ZrNb3Si2 (Fmm2) | SOGGA11 | formation energy -0.55 eV per atom
NiFe (Pm-3m) | RPA@PBEsol (remark: doubtful: it includes the strain energy of another functional's geometry) | formation energy -0.02 eV per atom
B5P2BiSb2 (R3m) | DFT-r2SCAN | volume 16.0 Å³ per atom
Au12Sn3Sb (Fmm2) | DFT-r2SCAN | lattice constant a 10.49 Å | lattice constant b 11.78 Å | lattice constant c 10.01 Å | density 15.27 g/cm³ | mean distance to the nearest neighbour 2.874 Å
AgAu2Pb (Cmc2_1), -1.5% biaxial strain in the (100) plane | DFT-PBEsol | longest distance from Ag to its first shell of neighbours 3.441 Å | strain normal to the (100) plane 3.784 %
CO2 (P42/mnm), at 4 GPa | DFT (LDA) | volume 10.4 Å³ per atom [experiment: CO2 (Pa-3) at ambient pressure: volume = 14.82 Å³/atom (150 K, diffraction)]
Ge4RuP4 (P1), -1.5% uniaxial strain along [100] | DFT-HSE06 | longest distance from P to its first shell of neighbours 2.386 Å | mean transverse strain 0.416 %
InN (indium(III) nitride), +2.25% shear strain between [1-100] and [11-20] | DFT-HSE06 | calculated smallest direct gap 0.683 eV | energy relative to the unstrained cell 1.492 meV/atom | shear stress 1.398 GPa [experiment: unstrained InN (P63mc): band gap = 0.7 eV (approximate)]